* SnGeO4 (space group Cmmm): rigid-ion Morse (force field) average volume per atom 10.6 Å^3/atom
* HfTaNbZrO8 (space group Cmm2): DFT-PBE density ρ 7.427 g cm⁻³, average nearest-neighbor distance 2.050 Å, a-axis length 6.911 Å, b-axis lattice constant 6.919 Å, c-axis lattice parameter 6.280 Å, mean Zr-site bond distance (CN = 6) 2.142 Å
* MgCd₂Zn₃O₆ (space group Cm, No. 8), +3% [001] uniaxial strain: DFT (LDA) theoretical lowest direct bandgap 0.325 eV
* ReFePt₄Ga₂ (space group R-3m, No. 166): DFT-PBEsol (remark: doubtful) average volume per atom 14.6 Å^3/atom
* EuRu₈Zn₃ (space group I4₁/amd, No. 141): PBE+U a-axis length 10.36 Å, c-axis lattice parameter 7.050 Å
* wurtz-stannite AgCd₂GaS₄: DFT-PBEsol enthalpy of formation -0.57 eV atom⁻¹
* Na₂PdC₂ (space group P-3m1, No. 164), under 5 GPa: rSCAN conduction-band effective mass 0.21 m_e
* Rb₂La₂Sb₂O (space group Imm2, No. 44): PBE+D3(BJ) (remark: doubtful: it includes the strain energy of another functional's geometry) enthalpy of formation -1.16 eV atom⁻¹
* CdSnP2 (space group R3m), -2.4% uniaxial strain along [1-100], other dimensions held: PBE+D3(BJ) theoretical band-gap energy 0.00 eV [experiment: unstrained CdSnP2 (chalcopyrite, I-42d): band gap 1.17 eV (direct, lowest interband transition A)]
* TlInI₂ (space group P4/mmm, No. 123): MACE-MPA-0 (machine-learned potential) C44 5.92 GPa, ν_H 0.317, longitudinal sound velocity v_l (polycrystalline) 2.100 km s⁻¹, polycrystalline transverse sound velocity 1.087 km s⁻¹, θ_D^el 106.6 K
* GeSi₇ (space group P-43m, No. 215): DFT (LDA) theoretical lowest direct bandgap 0.260 eV
* bismuth antimonide (BiSb) (space group F-43m, No. 216): rSCAN average volume per atom 44.9 Å^3/atom
* CdZnSnO4 (space group Pmc21): PBE+D3 (remark: doubtful: it includes the strain energy of another functional's geometry) enthalpy of formation -1.42 eV atom⁻¹
* B2 ruthenium aluminide (space group Pm-3m, No. 221), +2% [111] uniaxial strain, lateral dimensions fixed: DFT-PBEsol density of electronic states g(E) within roughly 0.2 eV on either side of the Fermi level 0.832 states/eV per atom, ⟨v_F⟩ 5.349 10⁵ m/s
* MoCoNiSi₆ (space group Imm2, No. 44): DFT-PBE theoretical band-gap energy 0.00 eV
* NaCl-type cesium fluoride: DFT-r2SCAN average volume per atom 27.2 Å^3/atom [experiment: volume 27.11 Å³/atom (diffraction)]
* GaAl5P3As3 (space group Cm): HSE06@PBE theoretical band-gap energy 2.13 eV
* Zn₄SSe₃ (space group Cm, No. 8): DFT-PBEsol density ρ 5.096 g cm⁻³, average nearest-neighbor distance 2.383 Å, a-axis length 14.60 Å, b-axis lattice constant 3.932 Å, c-axis lattice parameter 6.806 Å, conventional unit-cell parameter β 117.8 deg
* InAsO4 (space group P3121), +2.4% biaxial strain in the (0001) plane: CHGNet 0.3.0+D3(BJ) (machine-learned potential) average volume per atom 14.4 Å^3/atom
* BaH2GeO4 (space group I-42d), on the lattice of SrH2GeO4: DFT-r2SCAN conduction-band effective mass 0.43 m_e
* HfZrSiGeTe₈, 2D slab, ε_xx = +2%, other strain components zero, x ∥ shortest lattice vector: DFT-r2SCAN theoretical lowest direct bandgap 1.040 eV
* LaTiPt₂ (space group Fm-3m, No. 225): DFT-r2SCAN (remark: not the ground state) density of electronic states g(E) within roughly 0.2 eV on either side of the Fermi level 0.988 states/eV per atom, ⟨v_F⟩ 3.557 10⁵ m/s, degree of spin polarisation around E_F 51.87 %, largest single-site spin moment (m_max) 1.377 μ_B
* MgZnO₂ (space group P-4m2, No. 115): WC hole effective mass (harmonic mean over directions) 0.792 m_e
* YScAl2O6 (space group P-3m1), +0.5% biaxial strain in the (10-10) plane: DFT-PBE c-axis lattice parameter 11.62 Å, density ρ 4.149 g cm⁻³, average nearest-neighbor distance 1.941 Å, d_min(Al–first shell) 1.852 Å, longest Al bond length in the first coordination shell 1.942 Å, ε_zz (z normal to the (10-10) plane) -0.481 %